compound; symmetry; case; experiment; functional; remark; formation energy from the elements [eV atom⁻¹]
AsNb₄O₁₆P₃; P1, no. 1; -; -; DFT-PBE; doubtful: it includes the strain energy of another functional's geometry; -2.07
GeNi; R-3m, no. 166; -; -; DFT (LDA); -; -0.05
GeO₄Si; P2₁, no. 4; -; -; DFT-PBE; -; -2.12
FeNi₃; I4/mmm, no. 139; -; -; SevenNet-0 (machine-learned potential); -; -0.05
C₃NbV₂; P-3m1, no. 164; -; -; DFT-PBE; -; -0.50
AlGa₅P₆; Cm, no. 8; -; -; DFT-PBEsol; -; -0.43
MgZnSe2; R3m; -; -; DFT-PBEsol; -; -0.92
Sr2HfTiO6; P4/mmm; -; -; SevenNet-0+D3(BJ) (machine-learned potential); -; -3.37
YCu; Pm-3m; -; formation enthalpy = -39 kJ/mol, or -0.2 eV/atom; DFT-PBE; -; -0.25
Sc₄SeTe₅; Cm, no. 8; 2D slab, 1L; -; vdW-DF; doubtful: it includes the strain energy of another functional's geometry; -1.15
Mg2ZnPd; Fm-3m; -; -; DFT-PBE; -; -0.42
Ca₂N; R-3m, no. 166; -; -; DFT-r2SCAN; -; -0.91
Ge₂Si₃; C2/m, no. 12; -; -; DFT-PBEsol; -; 0.01
Bi₂CsF₈Rb; P2/m, no. 10; -; -; SevenNet-0 (machine-learned potential); -; -2.55
Rb3TlGa4Se4Te4; C222; -; -; DFT-PBEsol; -; -0.69
GeSb₄Se₈Sn; Cm, no. 8; -; -; DFT (LDA); doubtful: it includes the strain energy of another functional's geometry; -0.29
Ag₄BrClI₂; I4mm, no. 107; 2D slab, 1L; -; PBE+D3(BJ); -; -0.30
Mo₂O₉W; Cmmm, no. 65; -; -; DFT-r2SCAN; -; -2.06
O₄RuTi; I4₁md, no. 109; -; -; MACE-MPA-0 (machine-learned potential); -; -2.11
GeN₄O₂Si₃; P1, no. 1; -; -; MACE-MPA-0 (machine-learned potential); -; -1.46
sulvanite-type Cu₃Se₄Ta; P-43m, no. 215; -; -; DFT (LDA); doubtful: it includes the strain energy of another functional's geometry; -0.35
S₈Si₃Sn; C2, no. 5; -; -; DFT-r2SCAN; doubtful: it includes the strain energy of another functional's geometry; -0.67
S₄SnZr; P2/m, no. 10; -; -; DFT-r2SCAN; doubtful: it includes the strain energy of another functional's geometry; -1.08
CaIr₃O₈Sr; R3m, no. 160; -; -; DFT-PBEsol; -; -1.51
GaP; -; -; formation enthalpy = -24.9 kcal/mol (sphalerite, 298 K, from cell with black phosphorus, emf); PET-OMat-S (machine-learned potential); -; -0.42
C₃Si₅Sn₂; Cm, no. 8; -; -; DFT-PBE; -; 0.23
MgO₄Sn₃; I4mm, no. 107; 2D slab, 1L; -; SevenNet-0+D3(BJ) (machine-learned potential); -; -1.52
Al₅As₂PSb₂; Cm, no. 8; -; -; DFT-PBEsol; -; -0.30
ferroelectric LiO₃Ta; R3c, no. 161; -; formation enthalpy = -1419.2 kJ/mol (hexagonal, 298 K); DFT-PBE; doubtful: it includes the strain energy of another functional's geometry; -2.70
FeNbSe4; Cm; sheet, 1 layer; -; r2SCAN+rVV10; doubtful: it includes the strain energy of another functional's geometry; -0.49
AlN₇Sc₄Y₂; Imm2, no. 44; -; -; SCAN; doubtful: it includes the strain energy of another functional's geometry; -1.92
AlInPSb; P3m1, no. 156; -; -; PET-OMat-S (machine-learned potential); -; -0.15